Calculated properties

wurtzite SZn
functional: hybrid DFT (HSE06)
calculated E_gap: 3.4 eV
experimental value: band gap 3.91 eV (2H, 2 K, gap at Gamma)

Al3RuY2 (R-3m, no. 166)
functional: DFT (r2SCAN)
calculated E_gap: 0.0 eV

O6PdRa2Te (C2/m, no. 12)
functional: DFT (r2SCAN)
calculated E_gap: 1.1 eV

Cs2O4W (C2/m, no. 12)
functional: hybrid DFT (HSE06)
calculated E_gap: 6.2 eV

GeO6Si2 (C2, no. 5)
functional: hybrid DFT (HSE06)
calculated E_gap: 6.4 eV

IMnO6Rb (P312, no. 149)
functional: hybrid DFT (HSE06)
calculated E_gap: 4.1 eV

Li3O4Ta (P63mc, no. 186)
functional: hybrid DFT (HSE06)
calculated E_gap: 7.0 eV
experimental value: Li3O4Ta (alloy, Fm-3m): band gap 4.65 eV

ordered Rb0.5K0.5BeAs (P-3m1, no. 164)
functional: hybrid DFT (HSE06)
calculated E_gap: 1.6 eV

Ca2O4Sn (Pbam, no. 55)
functional: DD-r2SCANH with spin-orbit coupling
calculated E_gap: 5.7 eV
experimental value: band gap 5.05 eV

BK3N2 (I4/mmm, no. 139)
functional: r2SCAN+rVV10
calculated E_gap: 1.8 eV

Cl6CrCs2Mn (I4/mmm, no. 139)
functional: r2SCAN+rVV10
calculated E_gap: 0.9 eV

As2Mg2Ra (P-3m1, no. 164)
functional: hybrid DFT (HSE06)
calculated E_gap: 1.7 eV